Calculated properties

- (10-11) ReCo surface [P-6m2]: r²SCAN γ_surf 3.08 J/m²
- Cs2Pd3Te4 [Fmmm]: r²SCAN electronic dielectric permittivity εel (r2SCAN meta-GGA) 8.43
- CsZr3Te2 [P4/nmm]: rev-vdW-DF2 net spin moment 0.00 μB per atom
- orthorhombic tantalum(V) nitride: PBEsol cell volume per atom 12.7 Å³/atom; vs observed: volume = 12.82 Å³/atom (diffraction)
- CoNiSi2 [P21], dilute As solute: r²SCAN dissolution energy of arsenic 1.46 eV, solution energy of As referenced to its chemical potential at saturation 1.63 eV, change in crystal volume on incorporating a single arsenic impurity 4.1 Å³, solution enthalpy difference (at saturation minus from the element) 0.17 eV
- Sc2TeSe2 [R-3m]: r2SCAN+rVV10 elastic shear modulus 22 GPa, Young's modulus E 55 GPa
- Na2Si(PO4)2 [P-3]: r²SCAN D_calc 2.87 g/cc, energy relative to the most stable decomposition products 31 meV per atom, cohesive energy 5.31 eV/atom
- Ni10Co5O16 [R-3m]: r2SCAN+U cell volume per atom 9.4 Å³/atom